formula & space group & theory & volume [Å³ per atom] & lab value \\
\hline
TiRuZn4 & F-43m & DFT (r2SCAN) & 13.6 & - \\
Sr2U2O7 & Imma, #74 & r2SCAN+U & 16.1 & - \\
CsCl-type ZrCo & - & DFT (r2SCAN) & 16.5 & volume 16.29 Å³/atom (diffraction) \\
Y2TiIr4Si3 & P-4m2, #115 & DFT (r2SCAN) & 17.0 & - \\
YTiF7 & P21/c, #14 & DFT (r2SCAN) & 13.7 & - \\
RbAlSiO4 & P63 & DFT (r2SCAN) & 15.1 & - \\
NaPuMoO4(SeO4) & I-4, #82 & DFT (r2SCAN) & 13.1 & - \\
Mg2Pd3Ga2 & C2/m, #12 & DFT (r2SCAN) & 16.4 & - \\
TiPdCuGa & F-43m, #216 & DFT (r2SCAN) & 14.2 & - \\
Na2W4O13 & P-1, #2 & DFT (r2SCAN) & 13.8 & - \\
alpha-Na2NpO4 & - & DFT (r2SCAN) & 13.6 & - \\
Ra2Cu2CmNbO8 & P4/mmm, #123 & r2SCAN+U & 13.9 & - \\
MnIF & P21/c, #14 & r2SCAN+U+rVV10 & 23.9 & - \\
NiMn2Ti3(PO4)6 & R3 & r2SCAN+U & 12.3 & - \\
Fr2RaU2O7 & I4/mmm, #139 & r2SCAN+U & 20.0 & - \\
BaInGe & P63/mmc & DFT (r2SCAN) & 31.6 & - \\
LaMg2Au4Zn & R-3m, #166 & DFT (r2SCAN) & 20.1 & - \\
BaPt2Zn9 & I41/amd, #141 & DFT (r2SCAN) & 16.8 & - \\
KCeMgBr6 & P-31c & r2SCAN+U & 36.0 & - \\
MnCu2Au2 & C2/m, #12 & DFT (r2SCAN) & 14.7 & - \\
YMo2Ge2C & P4/mmm & DFT (r2SCAN) & 16.2 & - \\
Ca2AgAu4Ga3 & P-4m2 & DFT (r2SCAN) & 20.7 & - \\
Ta4FeNi & I422, #97 & DFT (r2SCAN) & 15.4 & - \\
Ba3Mg2 & P-3m1, #164 & DFT (r2SCAN) & 49.5 & - \\